Simulation summary

Y6BeSe5 [C2/m], (010) surface | r²SCAN | γ_surf: 0.88 J m⁻²
orthorhombic Nd3TaO7 [Cmcm, no. 63] | r2SCAN+rVV10 | volume per atom: 14.2 Å³/atom; vs measured: Nd3TaO7 (C2221): volume 14.38 Å³/atom (298 K, diffraction)
tetragonal Ba2GdCu3O6 [P4/mmm, no. 123] | r2SCAN+U | formation energy per atom: -2.17 eV/atom
VSb3O7 [P-1] | PBEsol | mean refractive index change per unit pressure: 62.32 10⁻³ per GPa | maximum stress-optic constant C: 19.97 per TPa | maximum M2 (longitudinal acoustic mode): 127.21 10⁻¹⁵ s³/kg | maximum n⁷p²/(ρv) for Brillouin scattering: 1680.8 10⁻⁹ m² s/kg
tetragonal MgMnTe2 [I-42d, no. 122], temperature: 300 | r²SCAN (remark: without scattering by spins) | lattice thermal conductivity along the most conductive direction at 300 K (BTE, r2SCAN): 12.17 W/m·K | isotropic average of the lattice thermal conductivity tensor at 300 K without isotopic disorder (phonon Boltzmann equation, r2SCAN meta-GGA): 12.38 W/m·K | aa component of the lattice thermal conductivity tensor at 300 K (BTE with r2SCAN force constants): 12.17 W/m·K | κph(300 K) parallel to b from the Peierls–Boltzmann equation at the r²SCAN level: 12.17 W/m·K | lattice thermal conductivity κL in the c direction at 300 K from the phonon BTE with the r2SCAN functional: 11.78 W/m·K
tetragonal Mg30MnVO32 [P4/mmm, no. 123] | r2SCAN+U (remark: the magnetic order is undecided) | maximum local magnetic moment: 4.20 Bohr magnetons | spontaneous magnetization: 0.04 T | energy of the lowest non-ferromagnetic order relative to the ferromagnetic state: -1 meV per magnetic atom
AlB2-type niobium diboride [P6/mmm, no. 191] | r²SCAN | volume per atom: 9.2 Å³/atom
orthorhombic GaSbSe3 [Pnma, no. 62] | HSE06+D3 | volume per atom: 24.3 Å³/atom
orthorhombic CaBiTaO5 [Pbca, no. 61] | r²SCAN | bulk modulus K: 74 GPa
tetragonal BeAl2Te4 [I-4, no. 82] | HSE06 | calculated band-gap energy: 2.47 eV
tetragonal Tm2MgGe2 (100) [P4/mbm, no. 127] | r²SCAN | E_vac − EF: 3.94 eV
AlZr4N3 [P63/mmc] | r²SCAN | r2SCAN plasma frequency: 2.58 eV | line resistivity at 8 nm linewidth and 300 K (square cross-section, r2SCAN): 79.3 μΩ·cm | electron-phonon resistivity at 77 K in the Ziman approximation: 5.60 μΩ·cm | Drude momentum relaxation time at T = 300 K calculated with r²SCAN: 11.5 fs | r2SCAN phonon-limited TCR at 300 K: 0.438 % per K | resistivity anisotropy ρ_max/ρ_min (r2SCAN): 1.15
tetragonal Ag2InBS4 [I-4, no. 82] | DD-r2SCANH with spin-orbit coupling | Eg^dir − Eg (DD-r2SCANH): 0.25 eV
tetragonal RbAu3In4 (102) [P4/mmm, no. 123] | r²SCAN | E_vac − EF: 3.55 eV
orthorhombic MgAl2SiN4 [Pmn2_1, no. 31] | r²SCAN | calculated band-gap energy: 4.93 eV
rhombohedral AgBiTe2 (silver bismuth telluride) [R-3m, no. 166] | optB86b-vdW | total magnetic moment per atom: 0.00 μ_B/atom